WC gives NbVCu<sub>8</sub> (Cmmm) an average DOS within approximately ±0.2 eV of the Fermi level of 0.564 states/eV per atom.
HSE06 gives CaPd<sub>2</sub>As<sub>2</sub>P<sub>2</sub> (Immm) a ΔE<sub>f</sub> of -0.55 eV/atom.
HSE06 gives YZrGe (P4/nmm) an average DOS within approximately ±0.2 eV of the Fermi level of 0.512 states/eV per atom, a G<sub>VRH</sub> of 53.07 GPa, a Hill-averaged Young's modulus of 132.6 GPa, an elastic tensor component C<sub>11</sub> of 145.8 GPa, an elastic tensor component C<sub>12</sub> of 67.96 GPa and an elastic tensor component C<sub>13</sub> of 46.47 GPa.
r2SCAN predicts that Be<sub>2</sub>Zn<sub>3</sub>Se<sub>5</sub> (R3m) has an atomic volume of 20.5 A^3/atom.
r2SCAN predicts that ordered Mo<sub>0.75</sub>W<sub>0.25</sub>S<sub>3</sub> (P1) (remark: doubtful: two programs disagree under PBEsol) has a calculated electronic band gap of 1.16 eV.
r2SCAN gives CaPtZn2 (P4/mmm) an average DOS within approximately ±0.2 eV of the Fermi level of 0.374 states/eV per atom, a free-carrier plasma energy averaged over all directions of 6.800 eV, a basal-plane Drude plasma energy ħω_p of 6.760 eV, an intraband plasma energy for polarisation parallel to the c axis of 6.879 eV, a product of resistivity and electron mean free path, averaged over directions of 10.33 10⁻¹⁶ Ω m² and a basal-plane resistivity scaling figure of merit (ρ<sub>0λ</sub>) of 10.63 10⁻¹⁶ Ω m².
SevenNet-l3i5 (machine-learned potential) predicts that InBiS<sub>2</sub> (C2/m) has a G<sub>VRH</sub> of 12.48 GPa, a Hill-averaged Young's modulus of 34.59 GPa, a ν<sub>H</sub> of 0.386, a speed of sound (longitudinal, polycrystalline) of 3.327 km/s, a v<sub>t</sub> (polycrystal) of 1.435 km/s and a Θ<sub>D</sub> (elastic) of 161.7 K.
HSE06 gives Ni<sub>2</sub>Cu<sub>3</sub>Al<sub>3</sub> (P-62m) (remark: doubtful: it includes the strain energy of another functional's geometry) a ΔE<sub>f</sub> of -0.39 eV/atom.
MACE-MPA-0 (machine-learned potential) predicts that WMoPtAl<sub>9</sub> (P312) has a G<sub>VRH</sub> of 69.74 GPa, a Hill-averaged Young's modulus of 181.5 GPa, an elastic tensor component C<sub>11</sub> of 226.6 GPa, an elastic tensor component C<sub>12</sub> of 113.3 GPa, an elastic tensor component C<sub>13</sub> of 99.21 GPa and an elastic tensor component C<sub>33</sub> of 301.4 GPa.
LDA gives Sn<sub>2</sub>PbGeSe<sub>2</sub>Te<sub>2</sub> (Pm) ((001) biaxial strain, ε = -0.8%) a strain energy of 0.933 meV per atom and a mean in-plane stress σ<sub>∥</sub> (positive = tensile) of -0.684 GPa.
HSE06 predicts that ordered K<sub>0.25</sub>Rb<sub>0.75</sub>AgSe (I4mm) has an atomic volume of 28.2 A^3/atom.
MS-PBEl predicts that ScKF<sub>4</sub> (P4/mmm) has a ΔE<sub>f</sub> of -3.42 eV/atom.
rVV10 predicts that Zr2S2SeTe (P3m1) (remark: without LO-TO splitting) has a top zone-centre optical mode of 304 cm⁻¹.
PET-OMat-S+D3(BJ) (machine-learned potential) predicts that YScIn<sub>2</sub>N<sub>4</sub> (Pmm2) has a G<sub>VRH</sub> of 96.78 GPa, a Hill-averaged Young's modulus of 244.0 GPa, a ν<sub>H</sub> of 0.261, a speed of sound (longitudinal, polycrystalline) of 6.621 km/s, a v<sub>t</sub> (polycrystal) of 3.767 km/s and a Θ<sub>D</sub> (elastic) of 533.4 K.
PBEsol predicts that In5AlAs6 (P3m1) (-2.25% uniaxial strain along [1-100], other dimensions held) has a strain energy of 4.067 meV per atom and a σ (uniaxial, tension positive) of -2.192 GPa.
HSE06 predicts that Ag<sub>3</sub>TaSSe<sub>3</sub> (R3m) ((0001) biaxial strain, ε = -0.75%) has a calculated electronic band gap of 2.45 eV.
HSE12s predicts that Cu3Co (R-3m) has a calculated electronic band gap of 0.00 eV.
r2SCAN+D3(BJ) gives ordered HgGaS<sub>1.5</sub>Te<sub>0.5</sub> (P3m1) (P = 1 GPa) an average DOS within approximately ±0.2 eV of the Fermi level of 0.458 states/eV per atom.
GFN1-xTB (tight binding) predicts that CoSi (Immm) (+1.12% shear strain between [010] and [001]) has a softest optical mode frequency at q = 0 (negative if unstable) of 138.3 cm⁻¹.
LDA (VWN) predicts that Y<sub>2</sub>Se<sub>3</sub> (R-3c) has a hole effective mass (harmonic mean over directions) of 0.432 m_e.
SG4 gives Mg<sub>2</sub>PtO<sub>4</sub> (Cmmm) (remark: doubtful) an electron band mass of 0.77 m_e.
r2SCAN predicts that ordered Ba<sub>0.25</sub>Sr<sub>0.5</sub>Ca<sub>0.25</sub>S (P2/m) has a hole effective mass (harmonic mean over directions) of 0.572 m_e and a maximum phonon frequency at Γ (simulation cell) of 266.4 cm⁻¹.
v2-sregTM gives Ca<sub>2</sub>CuO<sub>3</sub> (Immm) an average DOS within approximately ±0.4 eV of the Fermi level of 0.138 states/eV per atom.
In the lab, VC (Fm-3m) shows a volume of 9.14 Å³/atom (diffraction). LDA gives rock-salt VC (Fm-3m) an atomic volume of 8.5 A^3/atom.
HISS predicts that Ag4SrSb2 (R-3m) has a calculated electronic band gap of 0.00 eV.
PET-OMat-S (machine-learned potential) predicts that ordered Zr<sub>0.25</sub>Ti<sub>0.75</sub>B (Pmm2) has a G<sub>VRH</sub> of 143.6 GPa, a Hill-averaged Young's modulus of 339.8 GPa, a ν<sub>H</sub> of 0.183, a speed of sound (longitudinal, polycrystalline) of 8.567 km/s, a v<sub>t</sub> (polycrystal) of 5.335 km/s and a Θ<sub>D</sub> (elastic) of 776.8 K.
Experimentally, unstrained SnTe (Fm-3m) has a volume of 31.45 Å³/atom (diffraction). LDA predicts that rocksalt SnTe ((111) biaxial strain, ε = +1%) has an atomic volume of 30.8 A^3/atom.
In experiments on ZnAl2Se4 (I-4), the band gap is 3.52 eV (13 K, optical energy gap). MN15-L predicts that ZnAl<sub>2</sub>Se<sub>4</sub> (I-42m) has a calculated electronic band gap of 2.87 eV.
PBEsol gives PdNi<sub>2</sub>Sn<sub>4</sub> (R-3m) (P = 4 GPa) an average DOS within approximately ±0.2 eV of the Fermi level of 0.328 states/eV per atom.
PET-MAD-S 1.6 (machine-learned potential) predicts that ZnSnPAs (I2<sub>1</sub>2<sub>1</sub>2<sub>1</sub>) has an atomic volume of 24.0 A^3/atom.
HSE03 predicts that ScPd<sub>2</sub>Al<sub>3</sub> (P6/mmm) has an average DOS within approximately ±0.2 eV of the Fermi level of 0.393 states/eV per atom.
PBEsol predicts that ordered Mg<sub>0.5</sub>Zn<sub>0.5</sub>Ti (P4mm) has a softest optical mode frequency at q = 0 (negative if unstable) of 138.9 cm⁻¹, a ρ<sub>ab</sub> (phonon-limited, 300 K) of 77.36 μΩ·cm, a ρ<sub>ph</sub>(300 K) along c of 94.08 μΩ·cm and an electron-phonon coupling strength λ of 0.933.